Calculated properties

With DFT-PBEsol, we obtain for B1 InN (+1% [111] uniaxial strain, lateral dimensions fixed) (remark: without LO-TO splitting) an ω<sub>max</sub>(Γ) of 262 cm^-1. Experimentally, InN (F-43m) has a highest zone-centre phonon of 457 cm⁻¹ (film, Raman scattering).

Calculations on MgPt6Ga (space group P4/mmm) with hybrid DFT (HSE06) (remark: without LO-TO splitting) yield an ω<sub>max</sub>(Γ) of 291 cm^-1.

Calculations on Ga4AlPAs4 (space group R3m) (-0.75% biaxial strain in the (0001) plane) with hybrid DFT (HSE06) (remark: without LO-TO splitting) yield an ω<sub>max</sub>(Γ) of 442 cm^-1.

With MACE-MPA-0 (machine-learned potential), we obtain for rhombohedral Be<sub>2</sub>Zn<sub>3</sub>Se<sub>5</sub> (space group R3m) (remark: without LO-TO splitting) an ω<sub>max</sub>(Γ) of 532 cm^-1.

With hybrid DFT (HSE06), we obtain for chalcopyrite-type ZnGeP<sub>2</sub> (remark: without LO-TO splitting) an ω<sub>max</sub>(Γ) of 402 cm^-1. When it is measured, the highest zone-centre phonon is 399 cm⁻¹ (optical phonon spectroscopy).

Calculations on trigonal CdO (space group P3m1) with PET-MAD-S 1.6 (machine-learned potential) (remark: without LO-TO splitting) yield an ω<sub>max</sub>(Γ) of 461 cm^-1. Experiment gives CdO (rocksalt, Fm-3m) a highest zone-centre phonon of 262 cm⁻¹ (infrared measurements).

Calculations on TlVOBr3Cl (space group P1) with r²SCAN+rVV10 (remark: without LO-TO splitting) yield an ω<sub>max</sub>(Γ) of 931 cm^-1.

Calculations on orthorhombic Sc<sub>3</sub>Sb<sub>2</sub>Se (space group Immm) (-3.6% [100] uniaxial strain, lateral dimensions fixed) with DFT (r2SCAN) (remark: without LO-TO splitting) yield an ω<sub>max</sub>(Γ) of 260 cm^-1.

Calculations on rhombohedral Al<sub>5</sub>AsSb<sub>4</sub> (space group R3m) with DFT (r2SCAN) (remark: without LO-TO splitting) yield an ω<sub>max</sub>(Γ) of 359 cm^-1.

Calculations on orthorhombic TiAgB (space group Cmcm) with PET-OMAD-S (machine-learned potential) (remark: without LO-TO splitting) yield an ω<sub>max</sub>(Γ) of 838 cm^-1.

With rVV10, we obtain for tetragonal LiH<sub>4</sub>WNS<sub>4</sub> (space group I-4) (remark: without LO-TO splitting) an ω<sub>max</sub>(Γ) of 3247 cm^-1.

With DFT (r2SCAN), we obtain for rhombohedral Nb<sub>2</sub>GaAl<sub>3</sub> (space group R-3m) (at p = 9 GPa) (remark: without LO-TO splitting) an ω<sub>max</sub>(Γ) of 585 cm^-1.

Calculations on Rb2TlSbO4 (space group Imm2) with r²SCAN+D3(BJ)-ATM (remark: without LO-TO splitting) yield an ω<sub>max</sub>(Γ) of 750 cm^-1.

With DFT-PBEsol, we obtain for tetragonal Zr<sub>3</sub>Zn<sub>2</sub>In (space group P4/mmm) (remark: without LO-TO splitting) an ω<sub>max</sub>(Γ) of 203 cm^-1.

Calculations on Ga2AlPAs2 (space group P3m1) with GFN1-xTB (tight binding) (remark: without LO-TO splitting) yield an ω<sub>max</sub>(Γ) of 363 cm^-1.

With EAM (force field), we obtain for tetragonal TaPd<sub>2</sub>Ni (space group P4/mmm) ((001) in-plane biaxial strain of -3.6%, no out-of-plane cell relaxation) (remark: doubtful: it relaxed to a cell whose proportions differ from the given one's by over 8%; without LO-TO splitting) an ω<sub>max</sub>(Γ) of 278 cm^-1.